{"compound": "Mo2TiTa", "space_group": "C2/m", "method": "HSE06", "calculated band gap [eV]": 0.00}
{"compound": "A15 PtNb3", "space_group": "Pm-3n", "method": "vdW-DF-cx", "calculated band gap [eV]": 0.00, "measured": "band gap = 0 eV (A15, a metal, no gap)"}
{"compound": "Sn3Ga3Au2CuZr3", "space_group": "P-1", "method": "r2SCAN", "calculated band gap [eV]": 0.00}
{"compound": "AlPSiS", "space_group": "P3m1", "method": "HSE06+D3(BJ)", "calculated band gap [eV]": 1.68}
{"compound": "GaHgS2", "space_group": "I4/mcm", "system": "same cell size and shape as InGaS2", "method": "mBEEF", "calculated band gap [eV]": 0.00}
{"compound": "full-Heusler Co2TiSi", "method": "r2SCAN-L", "calculated band gap [eV]": 0.00}
{"compound": "CH5NO2", "space_group": "Pc", "system": "under 3 GPa", "method": "LDA", "calculated band gap [eV]": 3.73}
{"compound": "zinc blende gallium(III) nitride", "method": "r2SCAN", "calculated band gap [eV]": 2.12, "measured": "band gap = 3.23 eV (zincblende, direct, modulated photoreflectance)"}
{"compound": "Heusler GaMnCo2", "space_group": "Fm-3m", "system": "+1.5% [111] uniaxial strain", "method": "HSE06", "calculated band gap [eV]": 0.00, "measured": "unstrained GaMnCo2 (Fm-3m): band gap = 0 eV (a metal, no gap)"}
{"compound": "NbV4B4", "space_group": "I4/m", "system": "same cell size and shape as V4NbC4", "method": "PBEsol", "calculated band gap [eV]": 0.00}
{"compound": "Co2SbAsS2", "space_group": "P21", "method": "r2SCAN+rVV10", "calculated band gap [eV]": 0.76}
{"compound": "TiCrNiAl", "space_group": "F-43m", "method": "WC", "calculated band gap [eV]": 0.00}
{"compound": "monoclinic yttria", "system": "shear strain of +2.25% between the [100] and [010] directions", "method": "DD-RSH-CAM", "calculated band gap [eV]": 7.03, "measured": "unstrained Y2O3 (Ia-3): band gap = 5.6 eV (approximate)"}
{"compound": "ordered Ge0.375Si0.625", "space_group": "R3m", "system": "+0.8% [0001] uniaxial strain", "method": "HSE06", "calculated band gap [eV]": 0.97}
{"compound": "V4NbZr", "space_group": "F-43m", "system": "same cell size and shape as TaNbV4", "method": "MS2", "calculated band gap [eV]": 0.00}
{"compound": "LaSr2NaSe4", "space_group": "P2/m", "method": "MS1", "calculated band gap [eV]": 1.98}
{"compound": "SnTi2Mg", "space_group": "P4/mmm", "method": "OFR2", "calculated band gap [eV]": 0.00}
{"compound": "InAl3As4", "space_group": "Cm", "method": "LDA", "calculated band gap [eV]": 1.05}
{"compound": "kesterite copper magnesium tin sulfide", "method": "LDA", "calculated band gap [eV]": 0.25, "measured": "Cu2MgSnS4 (I-4): band gap = 1.55 eV (film, optical absorption)"}
{"compound": "Sn4Ge", "space_group": "I4/m", "method": "HSEsol", "calculated band gap [eV]": 0.00}
{"compound": "Zn2SnCdTe4", "space_group": "C2/m", "system": "(010) plane strained biaxially by +1%", "method": "HSE06", "calculated band gap [eV]": 0.00}
{"compound": "Al2GaN3", "space_group": "P-3m1", "system": "uniaxial ε_[11-20] = +2%, ε_⊥ = 0", "method": "SCAN", "calculated band gap [eV]": 3.18, "measured": "Al2GaN3 (alloy, P63mc): band gap = 4.87 eV (film, optical transmittance and reflectance)"}
{"compound": "InAgCu4", "space_group": "Cmmm", "method": "HSE06", "calculated band gap [eV]": 0.00}
{"compound": "Hg6SeSTe4", "space_group": "C2", "method": "DSH", "calculated band gap [eV]": 1.65}
{"compound": "RhLiRb2F6", "space_group": "Fm-3m", "method": "HSE06", "calculated band gap [eV]": 4.44}
{"compound": "TaRuNiZn", "space_group": "F-43m", "method": "r2SCAN", "calculated band gap [eV]": 0.00}
{"compound": "AlRu2Nb", "space_group": "Fm-3m", "system": "+1.6% [001] uniaxial strain", "method": "PBEsol", "calculated band gap [eV]": 0.00}
{"compound": "ordered Mg0.25Hg0.75S0.5Te0.5", "space_group": "Pm", "system": "(001) plane strained biaxially by +1.6%", "method": "mBJ", "calculated band gap [eV]": 0.58}
{"compound": "Ga2V2Y", "space_group": "I4/mmm", "system": "under 10 GPa", "method": "HISS", "calculated band gap [eV]": 0.00}
{"compound": "Mg7SrO8", "space_group": "P3m1", "method": "r2SCAN0+SOC", "calculated band gap [eV]": 5.69}
{"compound": "barium aluminum tantalate", "space_group": "Fm-3m", "system": "under 4 GPa", "method": "LDA", "calculated band gap [eV]": 3.69}
{"compound": "Ti2SSe3", "space_group": "Pm", "system": "-3% uniaxial strain along [100]", "method": "LDA", "calculated band gap [eV]": 0.00}